1. CsMgRbSe$_{2}$ in I$\bar{4}$m2, #119: r2SCAN+rVV10 volume 36.7 Å^3/atom
2. Ba$_{2}$La$_{2}$O$_{2}$S$_{2}$Se in C2/m, #12: SevenNet-0 (machine-learned potential) volume 27.6 Å^3/atom
3. alpha-C$_{2}$Y: GGA-PBEsol volume 13.5 Å^3/atom; vs lab value: volume = 13.95 Å³/atom (diffraction)
4. NbNi3 in Pmmn, +1.6% biaxial strain in the (010) plane: HSE volume 12.2 Å^3/atom; vs lab value: unstrained NbNi3 (Pmmn): volume = 12.44 Å³/atom (diffraction)
5. Al$_{2}$BP$_{3}$ in Imm2, #44: MACE-MPA-0 (machine-learned potential) volume 17.6 Å^3/atom
6. Ag3SO4F in P-43m, -3% uniaxial strain along [110]: LDA volume 13.0 Å^3/atom
7. Au$_{2}$CaGeSe$_{2}$Te$_{2}$ in C2, #5: GGA-PBEsol (remark: doubtful: the cells may differ in a second way, such as a distortion that only some of them made, so their differences needn't come from the stated change) volume 27.8 Å^3/atom
8. double perovskite Rb$_{2}$LiYBr$_{6}$: r²SCAN volume 32.9 Å^3/atom
9. PbSTe$_{3}$Zn$_{3}$ in R3m, #160: r²SCAN volume 29.7 Å^3/atom
10. Co$_{2}$GeLa$_{2}$Si in P4mm, #99: HSE (remark: doubtful: it relaxed to a cell whose proportions differ from the given one's by over 8%) volume 21.6 Å^3/atom
11. Al3B4N7 in R3m, at 5 GPa: PET-OMat-S (machine-learned potential) volume 7.8 Å^3/atom
12. BaBrPb$_{3}$SbSe$_{2}$ in Immm, #71: PET-OMAD-S (machine-learned potential) volume 32.5 Å^3/atom
13. MgZn2Se2Te in Imm2: PET-OMat-S (machine-learned potential) volume 26.8 Å^3/atom
14. Cd$_{5}$O$_{6}$Zn in R32, #155: GGA-PBEsol volume 14.5 Å^3/atom
15. Sc2NiGa in P4/mmm: LDA volume 16.1 Å^3/atom
16. GaInSe$_{6}$Zn$_{3}$ in R3m, #160: r2SCAN+D3(BJ) volume 23.6 Å^3/atom
17. O$_{6}$PbSn$_{2}$Sr in Imm2, #44: GGA-PBEsol volume 13.4 Å^3/atom
18. AlAs$_{2}$Ga$_{3}$N$_{2}$ in Cm, #8: GGA-PBEsol volume 16.3 Å^3/atom
19. CsYS2O8 in P-3m1: HSE volume 18.7 Å^3/atom
20. hexagonal close-packed Al, uniaxial strain ∥ [0001]: +1.6%: GGA-PBEsol volume 16.4 Å^3/atom; vs lab value: unstrained Al (Fm-3m): volume = 16.60 Å³/atom (diffraction)
21. InGa2P3 in I-4m2, -2.4% biaxial strain in the (001) plane: HSE volume 21.4 Å^3/atom
22. ordered Ir$_{3}$Si$_{0.5}$Ge$_{0.5}$ in I$\bar{4}$2m, #121, uniaxial strain ∥ [001]: +2.25%: GGA-PBEsol volume 14.0 Å^3/atom
23. H$_{2}$In$_{2}$Sr in P$\bar{3}$m1, #164: GGA-PBEsol volume 18.7 Å^3/atom
24. LiAuH2 in R-3m, +3% uniaxial strain along [0001]: PET-MAD-S 1.6 (machine-learned potential) volume 10.8 Å^3/atom
25. Ge$_{7}$Pd$_{5}$ in I4mm, #107: r²SCAN volume 17.4 Å^3/atom
26. AlBN$_{2}$ in Pm, #6, uniaxial strain ∥ [100]: +1%: LDA volume 9.1 Å^3/atom
27. Cu$_{2}$Ta$_{3}$ in I4/mmm, #139, external pressure of 4 GPa: EAM (force field) volume 15.3 Å^3/atom
28. CSnYZr in P$\bar{3}$m1, #164: r²SCAN volume 20.1 Å^3/atom
29. STeW in R3m, #160: r2SCAN+D3(BJ) volume 21.4 Å^3/atom
30. GaRu$_{3}$Sc$_{2}$ in Cmmm, #65: HSE volume 15.2 Å^3/atom
31. NbO$_{2}$ in C2/m, #12: r²SCAN volume 13.2 Å^3/atom; vs lab value: NbO2 (I41/a): volume = 11.68 Å³/atom (diffraction)
32. CaCs$_{2}$F$_{6}$Mg in Fm$\bar{3}$m, #225: GGA-PBEsol volume 16.1 Å^3/atom